barium beryllium oxide BaBe₄O₅ (Cmcm) | r2SCAN | volume per atom: 9 Å^3/atom
manganese tantalum oxide MnTaO₄ (P1̄) | r2SCAN+U+rVV10 | volume per atom: 11 Å^3/atom
alpha-KNO₃ | r2SCAN+rVV10 | volume per atom: 15 Å^3/atom; vs measured: volume 15.96 Å³/atom (298 K, diffraction)
CaAl2Ge2 (P-3m1) | r2SCAN | volume per atom: 22 Å^3/atom; vs measured: volume 21.68 Å³/atom (293 K, diffraction)
ordered FrI₀.₅Br₂.₅ (C2/m) | r2SCAN+rVV10 | volume per atom: 38 Å^3/atom
LaScSbF (I4/mmm) | r2SCAN+rVV10 | volume per atom: 23 Å^3/atom
Fe₂CsO₃Cl (P6₃22) | PBE | volume per atom: 24 Å^3/atom
VS4 (Cccm) | r2SCAN | volume per atom: 23 Å^3/atom; vs measured: VS4 (C2/c): volume 20.99 Å³/atom (diffraction)
lanthanum rhodium aluminum silicide LaRhAl₄Si₂ (P4/mmm) | PBE | volume per atom: 18 Å^3/atom
iron chromium vanadium oxide FeCrVO₇ (Cc) | r2SCAN+U | volume per atom: 18 Å^3/atom
lutetium mercury carbide Lu₃HgC (Pm3̄m) | r2SCAN | volume per atom: 21 Å^3/atom
Na2FeIO6 (P21/c) | r2SCAN+U | volume per atom: 11 Å^3/atom